monoclinic CoHfO$_8$Ta$_2$ in P2, monoclinic was studied in PBE+U, where its heat of formation equals -3.19 eV atom⁻¹.
tetragonal BaGeTi in P4/nmm, tetragonal ((001)-plane biaxial strain: +1.6%) was studied in revPBE, where its density of electronic states g(E) within roughly 0.2 eV on either side of the Fermi level equals 1.175 states/eV per atom.
Within r2SCAN+rVV10, Mg2TiGeO6 in R3 (+2.4% biaxial strain in the (0001) plane) is found to have a computed smallest direct gap of 3.552 eV.
tetragonal Al$_2$Cu in P4/mmm, tetragonal (under 9 GPa pressure) was studied in SevenNet-0 (machine-learned potential), where its mean atomic volume equals 15.0 Å³/atom. In the lab, Al2Cu (I4/mcm) at ambient pressure shows a volume of 14.96 Å³/atom (diffraction).
tetragonal Al$_2$CuNi in P4/mmm, tetragonal was studied in r2SCAN meta-GGA, where its mean atomic volume equals 12.3 Å³/atom.
Within optB88-vdW, Li2TaVO6 in R3 (+3% uniaxial strain along [0001]) is found to have a mean atomic volume of 10.4 Å³/atom.
tetragonal Au$_2$Mn in I4/mmm, tetragonal ((001)-plane biaxial strain: -3%) was studied in DFT (PBEsol), where its lattice parameter a equals 3.244 Å, its mass density equals 15.59 g/cm3, its mean NN distance equals 2.706 Å, its minimum distance from Mn to its nearest neighbors equals 2.706 Å and its strain component in the direction normal to (001) equals 4.470 %. As measured, unstrained Au2Mn (C11b, I4/mmm) has a = 3.359, c = 8.746 Å. As measured, unstrained Au2Mn (body-centred tetragonal, I4/mmm) has a density of 15.33 g/cm³ (powder, Debye-Scherrer X-ray diffraction).
Within PET-OMat-S (machine-learned potential), FeCrGe in P63/mmc (remark: without LO-TO splitting) is found to have a maximum zone-center phonon frequency (no LO-TO splitting) of 282 cm⁻¹.
Within HSE06@PBE, trigonal Al$_2$Se$_3$ (aluminum selenide) in P$\bar{3}$m1, trigonal (uniaxial strain ε = +1.6% along [1$\bar{1}$00]) is found to have a computed E$_g$ of 0.90 eV. Experimentally, unstrained Al2Se3 (α) has a band gap of 3.1 eV.
orthorhombic CoFe$_2$Pd in Pmmm, orthorhombic was studied in MACE-MPA-0 (machine-learned potential), where its mean atomic volume equals 12.8 Å³/atom.
CdSiO3 in C2/m was studied in PBE+D3(BJ), where its mean atomic volume equals 12.1 Å³/atom. Experimentally, CdSiO3 (P21/c) has a volume of 12.62 Å³/atom (293 K, diffraction).
Within DFT (PBE), TaNbW2 in F-43m (remark: without LO-TO splitting) is found to have a maximum zone-center phonon frequency (no LO-TO splitting) of 231 cm⁻¹.
monoclinic AlAuB$_7$Fe$_3$ in Pm, monoclinic was studied in PET-OMat-S (machine-learned potential) (remark: without LO-TO splitting), where its maximum zone-center phonon frequency (no LO-TO splitting) equals 829 cm⁻¹.
trigonal ordered Hg$_{0.5}$Cd$_{0.5}$Se in P3m1, trigonal (under 1 GPa pressure) was studied in PBEsol+D3(BJ), where its lowest zone-centre optic mode frequency (negative when imaginary) equals 16.85 cm⁻¹.
paraelectric LiNbO3 in R-3c was studied in AM05, where its mean atomic volume equals 10.9 Å³/atom. Experiment gives LiNbO3 (R-3c) a volume of 10.29 Å³/atom (diffraction).
orthorhombic AlPO$_4$ (aluminium phosphate) in Pnma, orthorhombic was studied in r2SCAN meta-GGA, where its hole effective mass (harmonic mean over directions) equals 1.820 m0.
monoclinic Fe$_5$Ni$_3$Pt$_2$ in P2/m, monoclinic (under 4 GPa pressure) was studied in DFT (PBEsol), where its lattice parameter a equals 6.224 Å, its b-axis length equals 2.572 Å, its c equals 7.593 Å, its mass density equals 11.99 g/cm3, its mean NN distance equals 2.469 Å and its minimum distance from Fe to its nearest neighbors equals 2.436 Å.
A free-standing 2D crystal of Se$_4$VW (same cell size and shape as NbWSe$_4$) was studied in r2SCAN meta-GGA, where its electron work function equals 5.53 eV.
Within DFT (PBEsol), Mn2NiAuSb2 in R3m (at 8 GPa) is found to have a net spin moment of 1.45 μ_B/atom.
Within MACE-MPA-0 (machine-learned potential), SC16 aluminum arsenide is found to have a compression modulus of 62 GPa. In the lab, AlAs (F-43m) shows a bulk modulus of 74 GPa (X-ray diffraction in a diamond anvil cell).
Within r2SCAN meta-GGA, hexagonal ZnSiN$_2$ (zinc silicon nitride) in P$\bar{6}$m2, hexagonal is found to have a mean atomic volume of 10.0 Å³/atom.
trigonal ordered ZnS$_{0.75}$Se$_{0.25}$ in P3m1, trigonal (uniaxial strain ε = -1% along [0001]) was studied in DFT (PBE), where its effective mass of electrons equals 0.17 m0.
Within DFT (PBEsol), TiC3O8 in Cmmm (remark: doubtful) is found to have an effective mass of electrons of 1.21 m0.
half-Heusler titanium cobalt antimonide in F$\bar{4}$3m, cubic (under 6 GPa pressure) was studied in DFT (PBEsol) (remark: without LO-TO splitting), where its maximum zone-center phonon frequency (no LO-TO splitting) equals 283 cm⁻¹. When TiCoSb (half-Heusler, F-43m) at ambient pressure is measured, the highest zone-centre phonon is 264 cm⁻¹ (300 K, Raman spectroscopy).
orthorhombic Al$_6$NbTa$_2$ in C222, orthorhombic was studied in rSCAN, where its density of electronic states g(E) within roughly 0.2 eV on either side of the Fermi level equals 0.626 states/eV per atom.
Within DFT (PBE), orthorhombic ordered Zr$_{0.5}$Hf$_{0.5}$O$_2$ in Pmmn, orthorhombic (same cell size and shape as ZrTiO$_4$) is found to have an effective mass of electrons of 1.03 m0.
Within DFT (PBE), rhombohedral Mo$_3$Sb$_2$ in R$\bar{3}$m, rhombohedral (under 6 GPa pressure) is found to have a mean atomic volume of 18.9 Å³/atom.
4H diamond (carbon) was studied in DFT (PBEsol), where its mean atomic volume equals 5.6 Å³/atom. In the lab, C (Fd-3m) shows a volume of 5.67 Å³/atom (313 K, diffraction).
hexagonal ordered In$_{0.5}$Ga$_{0.5}$S in P$\bar{6}$m2, hexagonal was studied in PBE+D3 (remark: without LO-TO splitting), where its maximum zone-center phonon frequency (no LO-TO splitting) equals 343 cm⁻¹.
Within HSE06@PBE, omeiite (OsAs2) in Pnnm is found to have a computed E$_g$ of 1.23 eV. As measured, OsAs2 (Pnnm) has an optical gap of 0.9 eV (298 K, approximate, diffuse reflectance).
Within DFT (PBE), trigonal CdHgSSe in P3m1, trigonal is found to have a lowest zone-centre optic mode frequency (negative when imaginary) of 27.89 cm⁻¹.
orthorhombic GeNb$_2$O$_8$Ta in Pmm2, orthorhombic was studied in SevenNet-l3i5 (machine-learned potential) (remark: doubtful: it relaxed to a cell whose proportions differ from the given one's by over 8%; without LO-TO splitting), where its maximum zone-center phonon frequency (no LO-TO splitting) equals 681 cm⁻¹.